When tetragonal MnFePtCo (#99) ((100) in-plane biaxial strain of -2.4%) is calculated with PBEsol (remark: doubtful), the theoretical VBM–CBM gap is 0.00 eV.
In the lab, unstrained Ba2CaWO6 (I4/m) shows a band gap of 3.6 eV (powder, diffuse reflectance). When Ba2CaWO6 (I4/m) (-4.5% biaxial strain in the (110) plane, other dimensions held) is calculated with r2SCAN, the theoretical VBM–CBM gap is 3.38 eV.
We ran PBE on orthorhombic In₂Ga₃TiSb₆ (#25) and found that its theoretical VBM–CBM gap is 0.00 eV.
In experiments on unstrained HfO2 (P21/c), the band gap is 5.9 eV. When tetragonal HfO₂ (+2% [001] uniaxial strain) is calculated with GW (G₀W₀@PBE), the theoretical VBM–CBM gap is 6.18 eV.
When orthorhombic GaAl₂As₃ (#44) ((001) in-plane biaxial strain of +3%) is calculated with HSE06@PBE, the theoretical VBM–CBM gap is 1.69 eV.
When Co2GeSi (Pmn21) is calculated with r2SCAN, the theoretical VBM–CBM gap is 0.00 eV.
When tetragonal Ba₂SnTiO₆ (#123) ((001) in-plane biaxial strain of -3%) is calculated with HSE06, the theoretical VBM–CBM gap is 3.27 eV.
When tetragonal SbAl₂NP₂ (#119) is calculated with HSE06, the theoretical VBM–CBM gap is 0.00 eV.
We ran GW (G₀W₀@PBEsol) on trigonal ZnSiN₂ (#156) (under an applied pressure of 9 GPa) and found that its theoretical VBM–CBM gap is 2.09 eV.
We ran PBEsol on CoBC (P-6m2) and found that its theoretical VBM–CBM gap is 0.00 eV.
We ran mBJ on tetragonal Ca₂TiZrO₆ (#123) (under an applied pressure of 8 GPa) and found that its theoretical VBM–CBM gap is 3.52 eV.
We ran revPBE on monoclinic Ni₃Sn₃Bi (#8) and found that its theoretical VBM–CBM gap is 0.00 eV.
When trigonal HgAs₂O₆ (#162) ((0001) in-plane biaxial strain of +2.25%) is calculated with r2SCAN+rVV10, the theoretical VBM–CBM gap is 1.07 eV.
When monoclinic MgPb₄Se₃Te₂ (#8) (strained +1.5% in shear between [100] and [010]) is calculated with HSE06@PBE, the theoretical VBM–CBM gap is 1.17 eV.
When Ta4VC5 (I4/mmm) (+3% uniaxial strain along [100]) is calculated with PBE, the theoretical VBM–CBM gap is 0.00 eV.
We ran HSE06 on HgSrN (P42/mmc) and found that its theoretical VBM–CBM gap is 0.00 eV.